Calculated properties

PBEsol predicts that Au5Y [P-62m] has a GH of 26.02 GPa, a VRH Young's modulus of 73.42 GPa, a single-crystal elastic constant C11 of 184.5 GPa, a single-crystal elastic constant C12 of 133.9 GPa, a single-crystal elastic constant C13 of 103.1 GPa and a single-crystal elastic constant C33 of 188.8 GPa.
PBEsol predicts that AuSrSi [Pmma] (remark: without LO-TO splitting) has a maximum zone-center phonon frequency (no LO-TO splitting) of 424 cm-1.
WC gives Sn4Ag [I4/mmm] (remark: doubtful) a density of states within about 0.2 eV of the Fermi energy of 0.482 states/eV per atom.
r²SCAN gives GeSiC2 [R3m] an a-axis lattice constant of 3.153 Å, a lattice constant c of 16.17 Å, a D_calc of 4.462 g/cm^3, a mean nearest-neighbour distance of 1.774 Å, a shortest bond length from Ge to its first coordination sphere of 1.968 Å and a first-shell Ge bond distance (max.) of 1.968 Å.
LDA predicts that cubic Zr3N4 (remark: doubtful: it includes the strain energy of another functional's geometry) has a formation enthalpy of -1.9 eV/atom.
PBEsol+SOC predicts that InTe-II (applied [001]–[110] shear of +4.5%) (remark: without LO-TO splitting) has a maximum zone-center phonon frequency (no LO-TO splitting) of 90 cm-1.
r²SCAN+rVV10 gives MnGeO3 [Pmma] (remark: not the ground state) a density of states within about 0.2 eV of the Fermi energy of 0.088 states/eV per atom, a spin polarization around the Fermi energy of 81.29 % and a max. atomic spin moment ms of 4.244 Bohr magnetons. Experimentally, MnGeO3 (orthopyroxene (enstatite type), Pbca) has an ordered moment of 4.04 μB (for Mn, 4.2 K, second Mn sublattice, neutron diffraction).
HSE06 predicts that scheelite VLuO4 (+1% (110) biaxial strain) has a calculated smallest direct gap of 4.124 eV. In the lab, unstrained VLuO4 (I41/amd) shows a band gap of 3.8 eV (single crystal).
GFN1-xTB (tight binding) gives Ga2Al4PNAs4 [Cm] (+4.5% shear strain between [001] and [010]) (remark: without LO-TO splitting) a maximum zone-center phonon frequency (no LO-TO splitting) of 457 cm-1.
PET-MAD-S 1.6 (machine-learned potential) predicts that CdZr3Rh2 [Fmmm] (remark: doubtful: it relaxed to a cell whose proportions differ from the given one's by over 8%) has a formation enthalpy of -0.2 eV/atom.
r²SCAN gives Ga4PAs2Sb [P-4m2] a reciprocal of the direction-averaged inverse hole effective mass of 0.122 m₀, a GH of 44.81 GPa, a VRH Young's modulus of 110.8 GPa, a single-crystal elastic constant C11 of 136.7 GPa and a single-crystal elastic constant C12 of 23.34 GPa.
r²SCAN+rVV10 gives BN [P-6m2] (-3% uniaxial strain along [1-100]) (remark: without LO-TO splitting) a maximum zone-center phonon frequency (no LO-TO splitting) of 1461 cm-1. Measurements on unstrained BN (hexagonal, AA' stacking, P63/mmc) find a highest zone-centre phonon of 1367 cm⁻¹ (infrared spectroscopy).
r²SCAN gives Pb4CdSe5 [I4/m] a formation enthalpy of -0.7 eV/atom.
SevenNet-l3i5+D3(BJ) (machine-learned potential) gives CaBaSbF [P4/nmm] (remark: doubtful: it relaxed to a cell whose proportions differ from the given one's by over 8%) a single-crystal elastic constant C44 of 9.15 GPa, a Hill-averaged Poisson ratio of 0.368, a longitudinal wave velocity of the polycrystalline aggregate of 3.354 km s⁻¹, a polycrystalline shear wave velocity of 1.530 km s⁻¹ and a Debye temperature ΘD from the average sound velocity of 165.7 K.
HSE06 predicts that HfLu2C2 [Immm] has a volume per atom of 17 Å³/atom.
HSE06 predicts that SiGeC3 [Cm] has an average nearest-neighbor distance around Si (CN = 2) of 1.882 Å and an average nearest-neighbor distance around Ge (CN = 2) of 1.944 Å.
HSE06 gives Pb5SnC2 [I-4] a density of states within about 0.4 eV of the Fermi energy of 0.204 states/eV per atom.
N12 predicts that MnCaF6 [R-3m] (constrained to the SrMnF6 lattice) has a max. atomic spin moment ms of 2.635 Bohr magnetons.
MACE-MPA-0 (machine-learned potential) gives Mo2TaN [C2/m] (remark: without LO-TO splitting) a maximum zone-center phonon frequency (no LO-TO splitting) of 447 cm-1.
rVV10 gives PtWTa2Se8 [P3m1] a frequency of the lowest Γ-point optical mode (negative values denote imaginary frequencies) of 10.96 cm-1.
r²SCAN gives AlCd2NO2 [Cmc21] (remark: doubtful) a reciprocal of the direction-averaged inverse hole effective mass of 2.580 m₀.
r²SCAN gives Ni2NbSi2 [P4/mbm] an electrical resistivity at 300 K of 35 μΩ-cm.
WC gives NaCl-type CdSe (+1% (001) biaxial strain) a density of states within about 0.2 eV of the Fermi energy of 0.325 states/eV per atom and an average Fermi velocity of 4.033 10⁵ m/s.
HSE06 predicts that HfNb2Pt [P42/mmc] (remark: doubtful: it includes the strain energy of another functional's geometry) has a formation enthalpy of -0.5 eV/atom.